* Mg2Ag4Si2SeS7 (space group Pm): DFT-PBEsol average nearest-neighbor distance for selenium atoms 2.269 Å, average nearest-neighbor distance for sulfur atoms 2.143 Å
* In2GaPSb2 (space group P3m1), lattice fixed to that of In2GaAsSb2: DFT-PBEsol (remark: without LO-TO splitting) top zone-centre optical mode 300 cm⁻¹
* ordered Mg0.5Hg0.5S (space group I41/amd): DFT-PBEsol density of electronic states g(E) within roughly 0.2 eV on either side of the Fermi level 0.145 states/eV per atom
* Ba3Ga3Ge2SbO14 (space group P321): DFT-HSE06 calculated bandgap energy 4.99 eV
* CsSnTe3 (space group P-1): PET-OMat-S (machine-learned potential) incompressibility 8 GPa
* rubidium tellurite (space group P321), -1.5% (0001) biaxial strain: HSE06+BSE lowest direct exciton binding energy 1.784 eV, energy of the lowest optically active exciton 3.435 eV, n_BSE(589 nm) 1.833
* Au6LiAgZn4 (space group I4/mmm): AM05 (remark: doubtful: it includes the strain energy of another functional's geometry) excess enthalpy over a mechanical mixture of P4/mmm Au3AgZn2 and P4/mmm Au3LiZn2 -2.145 meV atom⁻¹
* AgHg2AlSe4 (space group I-42m): DFT-PBEsol elastic stiffness constant C44 22.64 GPa, Poisson's ratio (Voigt–Reuss–Hill average) 0.369, polycrystalline longitudinal sound velocity 3.399 km/s, transverse wave speed cT in a polycrystalline solid 1.550 km/s, ΘD (elastic) 174.7 K
* In4NAs3 (space group R3m), -2.4% biaxial strain in the (0001) plane: DFT-r2SCAN density of electronic states g(E) within roughly 0.2 eV on either side of the Fermi level 0.093 states/eV per atom, E_strained − E_unstrained 11.42 meV atom⁻¹, average in-plane stress (tensile positive) -3.130 GPa
* Sc2O2ClI (space group P4mm): mBEEF hole eff. mass (directional harmonic avg.) 0.632 m_e
* indium monophosphide (space group Fm-3m), lattice fixed to that of ScP: DFT-HSE06 (remark: without LO-TO splitting) top zone-centre optical mode 212 cm⁻¹; vs expt.: unstrained InP (zinc blende, F-43m): highest zone-centre phonon = 305 cm⁻¹ (single crystal, 300 K, Raman scattering)
* Bi2Ti4O11 (space group C2/m): DFT-PBEsol (remark: without LO-TO splitting) top zone-centre optical mode 882 cm⁻¹
* layered hexagonal MgMoN2, uniaxially strained by -1% along [0001]: vdW-DF-C09 E_strained − E_unstrained 1.488 meV atom⁻¹, σ_uniaxial (tensile > 0) -4.958 GPa
* RbInF2Cl2 (space group P4/mmm): DFT-HSE06 average volume per atom 24.6 Å^3/atom
* GeSi9 (space group I-4): DFT-HSE06 calculated bandgap energy 1.14 eV
* NiAs-type SnCu (space group P63/mmc), -1.2% (10-10) biaxial strain: HSE03 E_strained − E_unstrained 2.415 meV atom⁻¹, average in-plane stress (tensile positive) -1.673 GPa